First-principles data

[optB88-vdW] Zr2Rh2AsP (P-4m2): V/N = 19 Å3/atom
[PBEsol+D3] F (Fmmm), P = 3 GPa: V/N = 12 Å3/atom
[r²SCAN] CuAl3 (P4/nmm): V/N = 15 Å3/atom
[HSE06] GaScIn2N4 (Cm), -2% biaxial strain in the (100) plane: V/N = 11 Å3/atom
[PBEsol] GaInAsSb (Pmm2): V/N = 28 Å3/atom
[HSE12s+SOC] CoNiCuSn2 (P3m1) (remark: doubtful: the cell isn't fully relaxed): V/N = 16 Å3/atom
[PBEsol] FrK3F4 (Cmmm): V/N = 21 Å3/atom
[PET-OMAD-S (machine-learned potential)] half-Heusler LuNiSb (F-43m): V/N = 20 Å3/atom [expt.: volume = 20.04 Å³/atom (diffraction)]
[SG4] Mg2SiGeP4 (I-4): V/N = 21 Å3/atom
[LDA] InB4P5 (Imm2): V/N = 13 Å3/atom
[OFR2] ScRhCuSi (F-43m): V/N = 14 Å3/atom
[MACE-MPA-0 (machine-learned potential)] VNi2Si2 (I4/mmm): V/N = 12 Å3/atom
[GFN1-xTB (tight binding)] InB3N4 (P-43m): V/N = 8 Å3/atom
[r²SCAN] MgCd2Hg2Te5 (R3m): V/N = 35 Å3/atom
[LDA] NaRhTe2 (R-3m): V/N = 24 Å3/atom
[PET-OMat-S (machine-learned potential)] K2PbSnBi2 (P3m1): V/N = 41 Å3/atom
[HSE06] Hf2O (P-3m1): V/N = 15 Å3/atom
[optPBE-vdW] NbMoSSe3 (P3m1): V/N = 22 Å3/atom
[r²SCAN] Ta2AlC (Cm): V/N = 14 Å3/atom
[LDA] ZrTiSi (I4/mmm), +1.2% (001) biaxial strain: V/N = 17 Å3/atom
[HSE06] Au6Ag (P4/mmm): V/N = 19 Å3/atom
[r2SCAN-L] IrPt2 (Immm): V/N = 15 Å3/atom
[r2SCAN+SOC] Ga2Al3Sb5 (I-4m2): V/N = 29 Å3/atom
[LDA] MgLa2Al (P4/mmm): V/N = 27 Å3/atom